Calculated properties

formula; symmetry; case; lab value; functional; remark; result
Ca4Pd3RhF16; P-1, #2; -; -; PBE0; -; volume 14 Å^3/atom
BaBiSbSe2; P4/nmm, #129; -; -; r2SCAN meta-GGA; -; ΔHf -0.9 eV/atom
Pt3AgO; C2/m, #12; -; -; r2SCAN meta-GGA; -; net spin moment 0.0 μB/atom
Mo2SiO7; P1, #1; -; -; r²SCAN+rVV10; the magnetic order is undecided; "largest atomic magnetic moment 0.54 Bohr magnetons; magnetic polarization J 0.04 T; unsigned degree of spin polarisation at EF 43 %; energy of the lowest non-ferromagnetic order relative to the ferromagnetic state 0.0 meV per magnetic atom"
Ca2CuIn; Pnma, #62; -; -; r2SCAN meta-GGA; -; volume 28 Å^3/atom
Ba2Fe2Zn2As3P; P4mm, #99; -; -; r2SCAN meta-GGA; -; incompressibility 59 GPa
Ni2Mo2Cl11; P-1, #2; -; -; r²SCAN+U+rVV10; -; "D_calc 3.19 g/cm³; E_compound − E_competing phases 37 meV/atom"
Ni2VGe; P63/mmc, #194; (21-30) surface plane; -; r2SCAN meta-GGA; -; γ_surf 2.0 J m⁻²
Ca3Al2As4; C2/c; -; -; diffusion Monte Carlo on cohesion (with LDA's fixed nodes); -; DMC cohesive energy 3.76 eV/atom
Sr5O3; P4/nmm; -; -; PET-OMat, harmonic, on a structure that the potential relaxed and DFT didn't; -; "wavenumber of the lowest-lying q = 0 optical phonon computed with an ML potential (negative for an unstable mode) 8 cm⁻¹; maximum phonon frequency at Γ from a machine-learned interatomic potential (no NAC) 405 cm⁻¹; lowest phonon frequency at cell-doubling wavevectors from a machine-learning potential (negative if imaginary) -12 cm⁻¹; MLIP minimum phonon frequency ω_min (negative if imaginary, otherwise 0) -12 cm⁻¹; highest phonon frequency from a machine-learned interatomic potential 416 cm⁻¹"
AlMoSiO5; Pmc21; -; -; HSE06 hybrid DFT; -; calculated Eg^dir 3.38 eV
V3SnC; Pm-3m, #221; (211) surface plane; -; r2SCAN meta-GGA; -; γ_surf 2.1 J m⁻²
silver selenite; P21/c, #14; -; band gap = 3.72 eV (powder, diffuse reflectance); HSE06 hybrid DFT; -; calculated energy gap 3.4 eV
Fe4CoAl5; P4/m; -; -; r2SCAN meta-GGA; -; net spin moment 0.0 μB/atom
LuCoC; P21/c, #14; (110) surface plane, spin polarization neglected; -; r2SCAN meta-GGA; -; γ_surf 1.7 J m⁻²
InOsO4; Pnc2, #30; -; -; r2SCAN meta-GGA; -; incompressibility 209 GPa